Simulation summary

formula & space group & observed & functional & remark & result \\
\hline
TiTa14Nb intermetallic & No. 65 & - & DFT-r2SCAN & - & N_3d(EF) of Ti in states/(eV·Ti atom) 1.65; N_5d(EF) of Ta in states/(eV·Ta atom) 1.05; N_4d(EF) of Nb in states/(eV·Nb atom) 0.85 \\
KCr(C2O4)2·2H2O & No. 12 & - & r2SCAN+U & - & density of states effective mass for electrons 6.8 m_0; electron effective density of states (Nc) at 300 K 4.5e+20 cm^-3; gap to the next-higher conduction band in the same spin channel 0.01 eV; exchange splitting between the conduction band minima of the two spin channels 0.07 eV; mh 7.1 m_0; valence band DOS mass 7.5 m_0 \\
alpha-TbB3O6 & - & - & DFT-HSE06 & 4f levels left out & theoretical lowest direct bandgap 7.69 eV \\
C5H8BrIN2OS & No. 2 & - & r2SCAN+rVV10 & - & C45 -1.0 GPa; C46 0.2 GPa; C56 2.7 GPa \\
Mg4InSn3 intermetallic & No. 47 & - & DFT-r2SCAN & - & ρ × λ (worst axis) 10.5 ×10⁻¹⁶ Ω m² \\
RaSr4Cl10 (radium strontium chloride) & No. 166 & - & r2SCAN+rVV10 shifted to the HSE06 gap & - & long-wavelength index of refraction 1.69; electronic part of the relative permittivity (εel) 2.87; refractive index at 589 nm 1.71; long-wavelength birefringence 0.001; birefringence (λ = 589 nm) 0.001; Abbe number 50 \\
TiCuAs2 (titanium copper arsenide) & No. 129 & - & DFT-r2SCAN & - & volume-normalised absorption cross-section of a small spherical particle in water over 400–700 nm 12 μm²/μm³; volume-normalised absorption cross-section of a small spherical particle in water over 700–1350 nm 3.6 μm²/μm³ \\
PbFe2(P2O7)2 & P-1 & - & DFT-HSE06 & - & largest sphere-integrated Fe moment magnitude 4.10 μB \\
CuFeCm2O6 & P21/c & - & r2SCAN+U & - & effective mass of holes at 9° to the ab-plane normal 1.7 m_0; hole effective mass at 9 degrees from the crystallographic a direction 2.4 m_0; hole eff. mass (b direction) 2.6 m_0 \\
Ca2Pt3AgGe4 & P-4m2 & - & DFT-r2SCAN & - & EFG Vzz (Ca) 0.83 ×10²¹ V/m²; asymmetry parameter of the electric field gradient at Ca 0.60; abs(CQ) for Ca 0.817 MHz; highest Ca NQR frequency 0.168 MHz; EFG Vzz (Ag) 4.13 ×10²¹ V/m²; asymmetry parameter of the electric field gradient at Ag 0.00 \\
Ca2Cu6P5 (calcium copper phosphide) & No. 139 & Debye temperature 265 K (from the heat capacity's T³ term, on a polycrystal) & DFT-r2SCAN & metallic, and in good metals electrons carry most of the heat & electronic part of the thermal conductivity at 300 K derived from the electrical resistivity via the W–F law 19 W m⁻¹ K⁻¹; bulk modulus divided by modulus of rigidity 1.93; vl 5.85 km s⁻¹; transverse sound velocity 3.24 km s⁻¹; vm 3.61 km s⁻¹; ΘD 436 K; theoretical minimum κL 1.1 W m⁻¹ K⁻¹ \\
Al6Am4O12Te & No. 217 & - & DFT-r2SCAN & - & total magnetic moment per atom 1.2 Bohr magnetons per atom \\